pyrite-type PtN2, +1.5% [001] uniaxial strain, lateral dimensions fixed / r²SCAN / average electron effective mass 0.53 mₑ
Al5N4As (R-3m) / PET-OMAD-S (machine-learned potential) / volume per atom 10.0 A^3/atom
AlGa5P4Sb2 (Pmm2) / r²SCAN / volume per atom 22.9 A^3/atom
Al3InAsPSb2 (I212121) / GGA-PBEsol / volume per atom 26.6 A^3/atom
GaBiO3 (R-3c) / GGA-PBEsol (remark: without LO-TO splitting) / highest Γ-point phonon frequency 681 1/cm
Hf3Pb4O10 (I4/mmm), at the lattice parameters of Ba4Hf3O10 / r²SCAN / m_h* (harmonic average over directions) 0.750 mₑ
C2F6Hg2O6S2 (P-1), pressurized to 3 GPa / r2SCAN+D3(BJ) (remark: doubtful) / average electron effective mass 5.54 mₑ
Mn7Co (Fm-3m) / r²SCAN (remark: not the ground state; doubtful) / K_0 309 GPa
Sr4N4ClF (C2), at the lattice parameters of Ba4N4ClF / SCAN+rVV10 / electronic density of states near the Fermi level (within about 0.2 eV) 0.450 states/eV per atom
InCu6Ba2 (P-3m1), at the lattice parameters of Ba2Ag6In / GGA-PBEsol / calculated bandgap 0.00 eV
P (P2/m) / r2SCAN+rVV10 / volume per atom 20.1 A^3/atom; vs experiment: P (Cmce): volume = 19.03 Å³/atom (293 K, diffraction)
Cs2Se5 (C2/m) / GGA-PBEsol / calculated lowest direct band-gap energy E_dir 0.801 eV